We ran MS2 on TiNbN2 (space group P4/mmm) ((100) in-plane biaxial strain of -1%) and found that its density of states within about 0.2 eV of the Fermi level is 0.427 states/eV per atom and its mean Fermi velocity is 8.231 10⁵ m/s.
We ran PBE+D3(BJ) on HfSiTe (hafnium silicon telluride) (space group P4/nmm) (-3% [110] uniaxial strain) and found that its density of states within about 0.2 eV of the Fermi level is 0.206 states/eV per atom, its energy relative to the unstrained cell is 11.68 meV/atom and its uniaxial stress, positive in tension is -6.016 GPa.
When Si3V2CN4 (space group R-3m) is calculated with PBE, the density of states within about 0.2 eV of the Fermi level is 0.394 states/eV per atom.
We ran LDA on Nb2B (space group I4/mcm) and found that its density of states within about 0.2 eV of the Fermi level is 0.569 states/eV per atom.
We ran PBE on GePb3C3Sn (space group Pm) ((100) in-plane biaxial strain of +1%) and found that its density of states within about 0.2 eV of the Fermi level is 0.212 states/eV per atom, its energy relative to the unstrained cell is 1.868 meV/atom and its mean in-plane stress, positive in tension is 1.328 GPa.
We ran r2SCAN on Cd3Ta (space group Pm-3m) and found that its density of states within about 0.2 eV of the Fermi level is 0.351 states/eV per atom and its mean Fermi velocity is 5.603 10⁵ m/s.
When rock-salt zirconium nitride is calculated with optB88-vdW, the density of states within about 0.2 eV of the Fermi level is 0.341 states/eV per atom and the mean Fermi velocity is 9.993 10⁵ m/s.
When GeAl2Te4 (space group R-3m) is calculated with r2SCAN+rVV10, the density of states within about 0.2 eV of the Fermi level is 0.409 states/eV per atom.
We ran revPBE on CrNb2Zr2C5 (space group R-3m) (remark: doubtful) and found that its density of states within about 0.2 eV of the Fermi level is 0.596 states/eV per atom.
When Fe2KAs2 (space group I4/mmm) (-4.5% [110] uniaxial strain) is calculated with PBE, the density of states within about 0.2 eV of the Fermi level is 0.749 states/eV per atom, the spin polarisation near the Fermi level is -48.81 %, the largest spin moment on one atom is 1.047 μB, the energy relative to the unstrained cell is 11.51 meV/atom and the uniaxial stress, positive in tension is -4.202 GPa.
When GeHfCSn (space group R3m) (at 2 GPa) is calculated with PBEsol, the density of states within about 0.2 eV of the Fermi level is 0.395 states/eV per atom and the mean Fermi velocity is 7.226 10⁵ m/s.
When Pb4HgPt (space group I422) is calculated with revTPSS, the density of states within about 0.2 eV of the Fermi level is 0.385 states/eV per atom.
When AgPdSn (space group I4/mmm) is calculated with r2SCAN, the density of states within about 0.2 eV of the Fermi level is 0.320 states/eV per atom.
We ran r2SCAN on CuAl2-type dimolybdenum boride and found that its density of states within about 0.2 eV of the Fermi level is 0.655 states/eV per atom.
We ran PW91 on NiPtCoFe (space group Pmmm) and found that its density of states within about 0.2 eV of the Fermi level is 0.682 states/eV per atom, its mean Fermi velocity is 3.667 10⁵ m/s, its spin polarisation near the Fermi level is -51.17 % and its largest spin moment on one atom is 2.874 μB.
When NaMnAs (space group P4/nmm) is calculated with AM05 (remark: not the ground state), the density of states within about 0.2 eV of the Fermi level is 0.691 states/eV per atom, the spin polarisation near the Fermi level is -9.43 % and the largest spin moment on one atom is 1.952 μB. In experiments on NaMnAs (P4/nmm), the ordered moment is 4 μB (tetragonal Cu2Sb-type, powder, for Mn, neutron diffraction).
When TaTiC2 (space group P4/mmm) is calculated with LDA (VWN), the density of states within about 0.2 eV of the Fermi level is 0.307 states/eV per atom and the mean Fermi velocity is 6.753 10⁵ m/s.
When ZrHfCN (space group R3m) is calculated with PBEsol, the density of states within about 0.2 eV of the Fermi level is 0.238 states/eV per atom and the mean Fermi velocity is 8.498 10⁵ m/s.
We ran optB88-vdW on InVP2I2 (space group P-6m2) (+1% biaxial strain in the (0001) plane) and found that its density of states within about 0.2 eV of the Fermi level is 0.458 states/eV per atom.
We ran r2SCAN on an isolated sheet of WNbTe4 (isotropic in-plane strain of +3%) and found that its density of states within about 0.2 eV of the Fermi level is 0.563 states/eV per atom, its energy relative to the unstrained cell is 17.45 meV/atom and its mean in-plane stress, positive in tension is 2.478 N/m.
When La2AgInSb4 (space group P-4m2) (at 1.5 GPa) is calculated with TPSS, the density of states within about 0.2 eV of the Fermi level is 0.435 states/eV per atom.
When Fe3Co3Ni4 (space group P4mm) is calculated with PBE, the density of states within about 0.2 eV of the Fermi level is 0.819 states/eV per atom, the spin polarisation near the Fermi level is -58.70 % and the largest spin moment on one atom is 2.649 μB.
We ran PBE on an isolated sheet of Re3S4Se2 and found that its density of states within about 0.2 eV of the Fermi level is 0.367 states/eV per atom.
We ran r2SCAN+D3(BJ) on MgSr (space group Pm-3m) and found that its density of states within about 0.2 eV of the Fermi level is 0.870 states/eV per atom and its mean Fermi velocity is 5.225 10⁵ m/s.
When NiPtGeSi (space group Pm) (+2.4% equibiaxial strain in (001), other strain components zero) is calculated with PBE, the density of states within about 0.2 eV of the Fermi level is 0.366 states/eV per atom, the energy relative to the unstrained cell is 16.94 meV/atom and the mean in-plane stress, positive in tension is 7.380 GPa.
When VKRb2F6 (space group Fm-3m) is calculated with PBE, the density of states within about 0.2 eV of the Fermi level is 0.757 states/eV per atom, the spin polarisation near the Fermi level is 100 % and the largest spin moment on one atom is 2.048 μB.
We ran PBEsol on WIrCoAl (space group P4mm) and found that its density of states within about 0.2 eV of the Fermi level is 0.418 states/eV per atom, its mean Fermi velocity is 4.486 10⁵ m/s, its Drude plasma energy (mean over directions) is 4.531 eV, its Drude plasma energy (in the basal plane) is 4.591 eV, its Drude plasma energy (along c) is 4.409 eV and its resistivity times mean free path, ρλ (mean over directions) is 14.57 10⁻¹⁶ Ω m².
When HfN (space group Fm-3m) (on the lattice of TiN) is calculated with PBE, the density of states within about 0.2 eV of the Fermi level is 0.246 states/eV per atom and the mean Fermi velocity is 12.79 10⁵ m/s.
When NbTi2HfSi4 (space group Pmmm) ((001) in-plane biaxial strain of -1.2%) is calculated with PBE, the density of states within about 0.2 eV of the Fermi level is 0.578 states/eV per atom, the energy relative to the unstrained cell is 2.256 meV/atom and the mean in-plane stress, positive in tension is -1.960 GPa.
When Ga4O (space group P-43m) is calculated with rev-vdW-DF2, the density of states within about 0.2 eV of the Fermi level is 0.632 states/eV per atom.
We ran PBE on PtPd3Ge2Si2 (space group Pm) (+1% strain along the [100] axis, no transverse cell relaxation) and found that its density of states within about 0.2 eV of the Fermi level is 0.278 states/eV per atom.
When W3Ta (space group Ama2) is calculated with optB88-vdW, the density of states within about 0.2 eV of the Fermi level is 0.652 states/eV per atom.